## anti-B-sesquioxide-type Mg3N2 (space group C2/m), neutral N vacancy (site 2 of 3), 45-atom cell
DFT-HSE06 results
remark: doubtful: a hybrid seldom loses a moment, so this one has probably kept a false state from its start
theoretical max. energy gap near E_F: 1.834 eV
theoretical HOMO-LUMO gap: 0.000 eV
net μ_spin per cell: 0.000 μ_B
maximum atom-resolved spin moment: 0.000 μ_B
experiment: undoped Mg3N2 (Ia-3): band gap = 2.8 eV

## TiMnO4 (space group P21/c), N substituting for O (next to 1 Mn and 2 Ti), 1 in 24
DFT-r2SCAN results
energy of substitution: 4.42 eV

## monoclinic Bi2OS2 (space group C2/m), nanosheet, 1 layer
r2SCAN+D3(BJ) results
E_vac − E_VBM: 5.48 eV

## SrScPt2Zn (space group I-4m2), (100) surface, 10.4 Å film
OFR2 results
WF: 3.47 eV

## Y6IrRhO14 (space group C2)
DFT-r2SCAN results
electronic density of states near the Fermi level (within about 0.4 eV): 0.572 states/eV per atom

## tetragonal Ag2AlBO4(1 0 0) surface (space group I-4), 9.6 Å film
r2SCAN+rVV10 results
electron affinity χ: 4.31 eV

## Eu2CN2Cl2 (space group C2/m), (100) surface, 9.4 Å film
DFT-PBEsol results
E_vac − E_VBM: 1.78 eV

## MgBi2O6 (space group P42/mnm), Pb substituting for Bi, 25% Pb
DFT-PBEsol results
remark: doubtful: the moment doesn't fit the electron count, so bands are partly filled on this k-mesh
net μ_spin per cell: 0.526 μ_B
maximum atom-resolved spin moment: 0.060 μ_B

## tetragonal HfV2WO10 (space group P4), Nb replacing vanadium (Nb_V), 1 in 4
M06 results
theoretical max. energy gap near E_F: 3.226 eV
theoretical HOMO-LUMO gap: 3.226 eV

## AuIn, thin (001)-oriented layer, about 13 Å thick
DFT-PBEsol results
remark: doubtful
electronic density of states near the Fermi level (within about 0.2 eV): 0.367 states/eV per atom

## hexagonal W3Se2Te4 (space group P-6m2)
r2SCAN+rVV10 results
theoretical max. energy gap near E_F: 0.463 eV
theoretical HOMO-LUMO gap: 0.463 eV

## Ca3ScAu4 (space group P4/mmm)
r2SCAN+SOC results
electronic density of states near the Fermi level (within about 0.4 eV): 0.531 states/eV per atom

## trigonal KLi2LuSb2(11-20) surface (space group P-3m1), 6.9 Å film
DFT-HSE06 results
E_vac − E_VBM: 3.98 eV

## LiBa2AgP2 (space group P-6m2), (11-20) surface, 4.4 Å film
N12 results
E_vac − E_VBM: 2.27 eV

## triclinic Li4Ga4S4Te3Se (space group P1)
DFT-r2SCAN results
directional harmonic mean hole mass ⟨1/m_h*⟩⁻¹: 0.598 m₀
energy of mixing ΔE_mix (reference states: LiGaSTe and LiGaSSe, both in space group Cc): 5.036 meV per atom

## NbRhPt3, thin (001)-oriented layer, about 8 Å thick ({110} on the underlying tetragonal axes), with Ta for the outermost Nb
DFT-PBEsol results
electronic density of states near the Fermi level (within about 0.2 eV): 0.801 states/eV per atom